DFT results

Crystal  Space group  System  Functional  Remark  Result  measured
Ti5Fe3  Cmmm  -  GGA-PBEsol  -  volume 13.2 Å³/atom  -
Sc5Cu4Al  P4/mmm  +4.5% uniaxial strain along [100]  SG4  -  density of states within about 0.2 eV of the Fermi level 0.722 states/eV per atom; energy relative to the unstrained cell 7.842 meV/atom; uniaxial stress, positive in tension 3.143 GPa  -
Ru2Co3Si10  R-3m  external pressure of 10 GPa  r²SCAN  -  change in volume -4.566 %  -
TaNb2Mo3  P4/mmm  -  HSE  -  theoretical band gap 0.00 eV  -
Y3Rh2CuIn3  P-62m  -  PET-OMAD-S (machine-learned potential)  -  shear modulus (Hill average) 36.79 GPa; Young's modulus (Hill average) 97.57 GPa; elastic constant C11 138.0 GPa; elastic constant C12 67.42 GPa; elastic constant C13 78.93 GPa; elastic constant C33 115.4 GPa  -
ZrPt2In5  I4/mmm  -  GGA-PBEsol  -  volume 19.7 Å³/atom  -
Sn2H6Cl5SeTa  Cmc21  -  HSE06+D3  -  volume 23.4 Å³/atom  -
C4H4N8  P21/c  external pressure of 2 GPa  r2SCAN+D3(BJ)  -  volume 9.2 Å³/atom  C4H4N8 (P21/c) at ambient pressure: volume = 10.18 Å³/atom (100 K, diffraction)
Nb6FeSb2  P-62m  -  AM05  -  density of states within about 0.2 eV of the Fermi level 0.738 states/eV per atom  -
Co2Pt2Rh3  R3m  -  GGA-PBEsol  -  volume 13.3 Å³/atom  -
NaAu3ZrTe4  P-42m  -3.6% biaxial strain in the (100) plane  LDA  -  hole mass (harmonic mean over directions) 0.600 m_e  -
Li2MgCl4  Cmmm  -  LDA  -  volume 18.1 Å³/atom  -
Pt2NiSi3  R3m  -  RPA@r2SCAN  -  formation energy -0.36 eV/atom  -
LuInCl6  C2/m  -  HSE06+BSE  doubtful  binding energy of the lowest direct exciton 1.280 eV; energy of the lowest bright exciton 4.216 eV; refractive index at 589 nm with excitons 1.898  -
Ag2InGaGeO6  C2  -  r²SCAN  -  onset of strong absorption (10 per μm) 3.939 eV; reflectance at 589 nm 12.74 %; refractive index at 589 nm 2.110; extinction coefficient at 589 nm 0.003; refractive index at 193 nm 1.755; extinction coefficient at 193 nm 0.910  -
Pd5Au  P4/mmm  -  HSE  -  theoretical band gap 0.00 eV  -
C2HI5  Pnma  external pressure of 1.5 GPa  optB88-vdW  -  electron effective mass 0.55 m_e  -
Sr2PdLiAs2  P-6m2  -  HSE  doubtful: it includes the strain energy of another functional's geometry  formation energy -1.12 eV/atom  -
1T-HfSe2  P-3m1  +3.38% shear strain between [11-20] and [1-100]  ωB97X  -  theoretical smallest direct gap 6.255 eV  unstrained HfSe2 (1T, P-3m1): smallest direct gap = 2.02 eV (reflectivity)
Pt10NiPd  C2/m  -  CHGNet 0.3.0 (machine-learned potential)  doubtful: it relaxed to a cell whose proportions differ from the given one's by over 8%  energy relative to the Cm order 35.40 meV/atom  -
Pt2CuAl  P4/mmm  -  r2SCAN+D3(BJ)-ATM  -  density of states within about 0.2 eV of the Fermi level 0.182 states/eV per atom; mean Fermi velocity 6.502 10⁵ m/s  -
V4CrMn  P4/mmm  +1.2% biaxial strain in the (100) plane  HSE  -  theoretical band gap 0.00 eV  -
Ga5Te6  C2/m  -  MACE-MPA-0 (machine-learned potential)  -  volume 26.6 Å³/atom  -
In3Ga2BN6  P3m1  -  GGA-PBEsol  -  volume 12.5 Å³/atom  -
ordered Hf0.25Zr0.25Ti0.5N  R3m  -  r²SCAN  -  volume 10.7 Å³/atom  -
Mg4TeSeS10  P-1  at 1 GPa  PET-MAD-S 1.6 (machine-learned potential)  -  volume 21.0 Å³/atom  -
Mn3Cu  Pmmn  keeping the Ni3Cu lattice  GGA-PBEsol  doubtful  magnetic moment 0.21 μB/atom  -
CsCl-type TiAu  -  external pressure of 2.5 GPa  r²SCAN  -  density of states within about 0.2 eV of the Fermi level 0.777 states/eV per atom; mean Fermi velocity 3.592 10⁵ m/s; spin polarisation near the Fermi level 19.95 %; largest spin moment on one atom 0.818 μB  TiAu (Pmma): ordered moment = 0.15 μB (for Ti, at 2 K, by neutron diffraction, on a polycrystal)
ordered Mg0.5Cd0.5CoNiIn  P-4m2  external pressure of 4 GPa  GGA-PBEsol  -  volume 13.9 Å³/atom  -
Mg2Au3Ag4  C2/m  external pressure of 5 GPa  EAM (force field)  -  volume 17.0 Å³/atom  -
ZnZrPd2  P63/mmc  -  HSE  -  volume 17.0 Å³/atom  -
Zn4Cd6SeSTe8  P1  +1% biaxial strain in the (001) plane, other dimensions held  MACE-MPA-0 (machine-learned potential)  -  energy relative to the unstrained cell 1.782 meV/atom; mean in-plane stress, positive in tension 0.872 GPa  -